First-principles data

We ran r2SCAN+rVV10 on FeScGeSe5 [P21/m] and found that its V/N is 24.3 Å3/atom. When Li2FeF4 [Fdd2, orthorhombic] is calculated with r2SCAN+U, the V/N is 10.8 Å3/atom. We ran DFT (r2SCAN) on ZrRuO4 [P2_1/c, monoclinic] and found that its V/N is 11.8 Å3/atom. When Pt3HgCd2 [Cmcm, orthorhombic] is calculated with DFT (r2SCAN), the V/N is 17.2 Å3/atom. When Ba4CaGe [P4/nmm, tetragonal] is calculated with DFT (r2SCAN), the V/N is 50.1 Å3/atom. We ran r2SCAN+rVV10 on rock-salt tin monoarsenide (no spin) and found that its V/N is 23.4 Å3/atom. We ran r2SCAN+rVV10 on LiCrTaS3 [Cm, monoclinic] and found that its V/N is 15.7 Å3/atom. When Ga2TiO4Se [C2, monoclinic] is calculated with r2SCAN+U+rVV10, the V/N is 13.3 Å3/atom. When InTa3N6 [P-31m, trigonal] is calculated with DFT (r2SCAN), the V/N is 13.5 Å3/atom. We ran DFT (r2SCAN) on α-sodium vanadium trioxide [C2/c, monoclinic] and found that its V/N is 13.8 Å3/atom. In experiments on NaVO3 (Cc), the volume is 13.74 Å³/atom (diffraction). We ran r2SCAN+rVV10 on CdFe2S4 [P-3m1, trigonal] and found that its V/N is 20.9 Å3/atom. We ran DFT (r2SCAN) on AlTi3S6 [P-1, triclinic] and found that its V/N is 17.9 Å3/atom. When Fe2ScIrO6 [P-3m1] is calculated with DFT (r2SCAN), the V/N is 11.1 Å3/atom. When ZrAsF [P2] is calculated with r2SCAN+rVV10, the V/N is 17.0 Å3/atom. We ran r2SCAN+rVV10 on InVTe3 [Pnma, orthorhombic] and found that its V/N is 29.5 Å3/atom. When Lu2MgTaO5N [P2_1, monoclinic] is calculated with r2SCANh, the V/N is 11.2 Å3/atom.